AgF2 (space group Immm), +1.5% biaxial strain in the (010) plane by rev-vdW-DF2 => volume 14.5 Å³ per atom; vs measured: unstrained AgF2 (Pbca): volume 13.59 Å³/atom (diffraction)
Si7C (space group Pm), +1% biaxial strain in the (100) plane by Tersoff (force field) => volume 17.2 Å³ per atom
C14H14Cl2HgN2O (space group P-1) by r2SCAN+D3(BJ) => volume 10.9 Å³ per atom; vs measured: volume 11.55 Å³/atom (293 K, diffraction)
Sc5As4S (space group I4/mmm) by r²SCAN => volume 20.0 Å³ per atom
GaAlSe2 (space group P-6m2), biaxially strained by -3% in the (0001) plane by rev-vdW-DF2 => volume 23.9 Å³ per atom
Pd4Co5 (space group I4/mmm), non-spin-polarized by PBEsol => volume 12.1 Å³ per atom
fergusonite YNbO4 (space group C2/c), biaxially strained by -0.75% in the (010) plane by r²SCAN => volume 12.2 Å³ per atom; vs measured: unstrained YNbO4 (C2/c): volume 12.36 Å³/atom (diffraction)
TiMnPdCd (space group Pmmm), biaxially strained by -0.75% in the (010) plane by PBEsol (remark: doubtful) => volume 15.0 Å³ per atom
ZrPtS4 (space group P2/m) by PET-OMat-S+D3(BJ) (machine-learned potential) => volume 19.9 Å³ per atom
PbS2 (space group Pnma) by MACE-MPA-0 (machine-learned potential) (remark: doubtful: it relaxed to a cell whose proportions differ from the given one's by over 8%) => volume 26.8 Å³ per atom
CoAg2Cu2 (space group I4/mmm), biaxially strained by +2% in the (001) plane by EAM (force field) => volume 14.3 Å³ per atom
WIr2Co (space group Ama2) by BEEF-vdW (remark: doubtful) => volume 14.0 Å³ per atom
Co2Ni2AgAl5 (space group P2/m), 6 GPa by SevenNet-0 (machine-learned potential) => volume 12.3 Å³ per atom
TiAl3-type Pd3In (space group I4/mmm) by PET-OMat-S (machine-learned potential) => volume 16.4 Å³ per atom
SbP (space group C2/m), at 0.5 GPa by PET-OMat-S (machine-learned potential) => volume 27.7 Å³ per atom
Ca2YRuO6 (space group C2/m) by r²SCAN (remark: not the ground state) => volume 13.0 Å³ per atom
HfZrTiRuN4 (space group P2/m), +3% biaxial strain in the (001) plane by PET-OMAD-S (machine-learned potential) => volume 10.7 Å³ per atom
C3BrN (space group P21/m) by PET-MAD-S 1.6+D3(BJ) (machine-learned potential) => volume 19.0 Å³ per atom
HfCoNiSi3 (space group R3m), biaxially strained by +1% in the (0001) plane by PET-OMat-S (machine-learned potential) => volume 14.8 Å³ per atom
ScSH (space group P-6m2) by WC => volume 12.0 Å³ per atom
In4AlP3Sb2 (space group Imm2), at 8 GPa by HSE06 => volume 25.2 Å³ per atom
Ba2RhPdSn4 (space group Amm2), biaxially strained by -1.5% in the (100) plane by PBEsol => volume 26.0 Å³ per atom
CoPt2Zn (space group P4mm) by HSE06 => volume 14.4 Å³ per atom
C6H4BrNO3 (space group P21/c), 3 GPa by r2SCAN+rVV10 => volume 10.0 Å³ per atom; vs measured: C6H4BrNO3 (P21/c) at ambient pressure: volume 12.58 Å³/atom (293 K, diffraction)